DFT results

We ran PBE0@PBE on CsTlPb$_2$F$_6$ (space group R3) (+1% biaxial strain in the (0001) plane, other dimensions held) and found that its calculated band gap is 5.33 eV. When YSc$_2$InN$_4$ (space group I4/mmm) is calculated with DFT (LDA), the V/N is 12.1 Å³ per atom. When rock-salt NbC (space group Fm-3m) (-1.5% biaxial strain in the (111) plane) is calculated with MEAM (force field), the minimum optical phonon frequency ω$_{min}$ at the Γ point (imaginary modes negative) is 513.7 cm^-1. When HfSnS4 (space group P-4m2) (at 1.5 GPa) is calculated with DFT-PBEsol, the volumetric strain is -1.823 %. When KSrCO$_3$F (space group P$\bar{6}$m2) (+1% biaxial strain in the (0001) plane) is calculated with DFT-PBEsol (remark: doubtful), the hole eff. mass (directional harmonic avg.) is 1.764 m_0. When layered LiTiO$_2$ is calculated with LAK, the density of states at the Fermi energy is 0.386 states/eV per atom and the average band velocity magnitude at E$_F$ is 4.399 10⁵ m/s. When AuIn8Sb (space group C222) is calculated with DFT-PBEsol, the density of states within about 0.2 eV of the Fermi energy is 0.461 states/eV per atom. When Sc$_4$In$_3$N$_7$ (space group R$\bar{3}$m) (R-3m order with 14% unlike pairs) is calculated with PET-OMAD-S (machine-learned potential), the V/N is 11.7 Å³ per atom. When GeHfO4 (space group P21/m) (+3% uniaxial strain along [100], other dimensions held) is calculated with DFT-PBEsol, the calculated direct gap E$_g$,dir is 4.097 eV. When CdGa$_2$S$_4$ (space group Fd$\bar{3}$m) (+1.2% uniaxial strain along [001]) is calculated with MACE-MPA-0+D3(BJ) (machine-learned potential), the V/N is 19.9 Å³ per atom. Measurements on unstrained CdGa2S4 (I-4) find a volume of 22.37 Å³/atom (diffraction). When a nanosheet of Al$_2$SeS is calculated with PBE+D3(BJ) (remark: doubtful), the hole eff. mass (directional harmonic avg.) is 3.005 m_0. We ran DFT-r2SCAN on K$_2$Y$_2$V$_3$O$_{10}$ (space group I4/mmm) and found that its magnetization M is 0.18 μ_B/atom.